Simulation summary

TaVWRu in P4mm, no. 99
functional: MACE-MPA-0 (machine-learned potential)
average volume per atom: 15 Å3/atom

TaNbPd10 in C2/m, no. 12
functional: r²SCAN
mass per unit volume: 12.20 g cm⁻³
avg. NN distance r_NN: 2.722 Å
a-axis length: 7.921 Å
b-axis length: 7.924 Å
c-axis lattice parameter: 6.133 Å
conventional-cell β: 108.8 °

Ca2BiSb2 in Immm, no. 71
functional: r²SCAN
N(E) within ~0.2 eV of E_F: 0.395 states/eV per atom

CdSiN2 in I-42d, -2.4% biaxial strain in the (001) plane
functional: r²SCAN
ε_⊥ (normal to the (001) plane): 3.219 %

In4AlAs4Sb in R3m
functional: r²SCAN
average volume per atom: 29 Å3/atom

TlCuAgInCl6 in R3, no. 146
functional: r²SCAN
maximum zone-centre phonon frequency ω_max of the modelled cell: 274.2 1/cm

tellurium in P3121, no. 152, +0.5% uniaxial strain along [0001]
functional: PBEsol+D3(BJ)
remark: doubtful: it relaxed to a cell whose proportions differ from the given one's by over 8%
theoretical bandgap energy: 0.0 eV
measured: unstrained Te (P3121): band gap 0.33 eV

copper germanium sulphide in Imm2, no. 44, -2.25% uniaxial strain along [010], other dimensions held
functional: GGA-PBEsol
softest optical mode frequency at q = 0 (negative if unstable): 65.76 1/cm